triclinic LiFeCrVO$_7$ [P1, triclinic] | r2SCAN+U | average volume per atom 11.8 Å3/atom
tetragonal TlFeCl$_4$ [I4$_1$/a, tetragonal] | r2SCAN+U+rVV10 | average volume per atom 28.5 Å3/atom
Rb7V2F11 [I4/mmm] | r2SCAN | average volume per atom 18.9 Å3/atom
Cs2AgGaBr6 [P21/m] | r2SCAN+rVV10 | average volume per atom 35.8 Å3/atom
orthorhombic LaPt [Cmcm, orthorhombic] | PBE | average volume per atom 25.6 Å3/atom
Cs2RbLu3O6 [Cmcm] | HSE06 | average volume per atom 17.3 Å3/atom
orthorhombic lead metaborate [Pbcn, orthorhombic] | r2SCAN | average volume per atom 12.5 Å3/atom
Cs2Sn2O3 [I213] | PBE | average volume per atom 27.4 Å3/atom [lab value: Cs2Sn2O3 (Pnma): volume = 26.63 Å³/atom (diffraction)]
orthorhombic NiMnS$_2$ [Pmc2$_1$, orthorhombic] | r2SCAN | average volume per atom 18.9 Å3/atom
rhombohedral B$_2$O$_2$S [R3, rhombohedral] | PBE | average volume per atom 20.1 Å3/atom
GdAlSi [P-6m2] | r2SCAN | average volume per atom 20.4 Å3/atom
double perovskite Cs₂NaBiF₆ | HSEsol | average volume per atom 18.9 Å3/atom [lab value: volume = 19.40 Å³/atom (diffraction)]